At the DFT-LDA level, YSc2InN4 (space group I-4m2) (-3% uniaxial strain along [110]) shows a volume of 12 Å³ per atom.
According to MACE-MPA-0 (machine-learned potential), B20 CoSi (space group P213) (+2.4% biaxial strain in the (001) plane) has a volume of 11 Å³ per atom.
In experiments on unstrained SiC (P3m1), the volume is 10.34 Å³/atom (diffraction). At the EDIP (force field) level, 21R-SiC (space group R3m) (-2% uniaxial strain along [1-100]) shows a volume of 10 Å³ per atom.
At the DFT-LDA level, CoNi3GeSi3 (space group #6) (+2.4% (001) biaxial strain) shows a volume of 12 Å³ per atom.
At the PET-MAD-S 1.6 (machine-learned potential) level, RuCS (space group Pmn21) (-3.6% biaxial strain in the (100) plane) shows a volume of 11 Å³ per atom.
According to DFT (PBEsol), TiGeSiO6 (space group #3) (-3% (001) biaxial strain) has a volume of 16 Å³ per atom.
Experimentally, WP (Pnma) at ambient pressure has a volume of 14.39 Å³/atom (diffraction). According to DFT (PBEsol), WP (space group P-6m2) (at 10 GPa) has a volume of 14 Å³ per atom.
At the DFT (PBE) level, TaCu (space group #123) shows a volume of 15 Å³ per atom.
At the DFT-LDA level, Al3As2Sb (space group P3m1) shows a volume of 24 Å³ per atom.
According to revPBE, PdPt3Si4 (space group Pm) has a volume of 16 Å³ per atom.
According to DFT (PBEsol), Nb2WTiO8 (space group #6) has a volume of 11 Å³ per atom.
At the DFT (PBEsol) level, FeNiB (space group Fmmm) (-1.5% biaxial strain in the (100) plane) shows a volume of 8 Å³ per atom.